Calculated properties

r2SCAN meta-GGA gives TiCu2Ag6 (Immm) an average distance from Ag to its 12 nearest neighbors of 2.836 Å.

r2SCAN meta-GGA gives the (11-20) face of SrCaPtAl (R3m) (10.8 Å slab) a surface energy of 0.76 J/m².

r2SCAN meta-GGA gives a (11-20) film of Rb2K2BeAs2 (thickness t ≈ 8 Å (ordered-cell indices), Zn substitution at the outermost Be sites) an electron affinity (EA) of 2.24 eV.

r2SCAN meta-GGA gives a neutral Pt vacancy (site 2 of 4) in Hf2Pt9Ga (P4/mmm) (24-atom cell) an average outward movement of the atoms coordinating the defect site of -0.026 Å and a largest displacement magnitude among host-lattice atoms of 0.051 Å.

DFT (PBEsol) predicts that a neutral B-on-Al antisite in AlBNP (Pmc21) (64-atom cell) (remark: doubtful: the cell isn't fully relaxed) has a calculated largest eigenvalue gap in the neighborhood of the Fermi level of 0.743 eV and a calculated energy separation between the highest filled and lowest empty states of 0.743 eV.

HSE06 hybrid DFT gives the (100) face of BaVNiP2 (I-4m2) (5.8 Å slab) a total magnetic moment per atom of 0.36 μ_B/atom.

DFT (PBEsol) gives a neutral Tl-on-Co antisite in TlCoCl3 (P63/mmc) (30-atom cell) an average DOS within approximately ±0.4 eV of the Fermi level of 0.579 states/eV per atom, a spin polarization ratio near the Fermi energy of -73.91 %, a cell spin magnetic moment of 14 Bohr magnetons and a largest local spin magnetic moment μ_spin of 2.362 Bohr magnetons.

vdW-DF2 gives xifengite (Fe5Si3) an average DOS within approximately ±0.4 eV of the Fermi level of 0.862 states/eV per atom, a spin polarization ratio near the Fermi energy of -48.24 % and a largest local spin magnetic moment μ_spin of 1.842 Bohr magnetons. Experiment gives Fe5Si3 (P63/mcm) an ordered moment of 1.05 μB (D8_8 (Mn5Si3 type), for Fe, 0 K, 4d site).

r2SCAN meta-GGA gives a neutral K vacancy (18-fold site) in K3Au3As2 (R-3m) (32-atom cell) an average outward movement of the atoms coordinating the defect site of -0.033 Å and a largest displacement magnitude among host-lattice atoms of 0.273 Å.

r2SCAN meta-GGA predicts that the (110) face of Rh3CoGa4 (P4/mmm) (10.5 Å slab) (remark: doubtful) has a work function φ of 4.79 eV.

r2SCAN meta-GGA predicts that a neutral O monovacancy (V_O) (5-fold site) in SrTcO3 (Imma) (30-atom host supercell) has an average DOS within approximately ±0.4 eV of the Fermi level of 0.486 states/eV per atom.

r2SCAN+D3(BJ) gives 1T-palladium disulfide (P-3m1) a unit-cell parameter a of 3.555 Å, a c-axis lattice parameter of 4.773 Å, a volumetric mass density of 5.420 g/cm^3, a mean nearest-neighbour (NN) spacing of 2.392 Å and an average distance from S to its 3 nearest neighbors of 2.392 Å. Experimentally, PdS2 (orthorhombic, Pbca) has a density of 4.71 g/cm³.

r2SCAN+rVV10 predicts that a neutral H interstitial (H_i) in Nb3N2 (R-3c) (40-atom host supercell) has an average DOS within approximately ±0.4 eV of the Fermi level of 0.440 states/eV per atom.

SevenNet-0 (machine-learned potential) gives Rb4OBr2 (I4/mmm) a volume of 38.1 Å³/atom. In the lab, it shows a volume of 36.52 Å³/atom (diffraction).

r2SCAN meta-GGA gives HfZrIrCo (F-43m) (remark: not the ground state) a volume of 17.1 Å³/atom.

r2SCAN meta-GGA gives a neutral Bi interstitial (Bi_i) in CoCuSnBi (P3m1) (36-atom host supercell) a largest displacement magnitude among host-lattice atoms of 2.562 Å.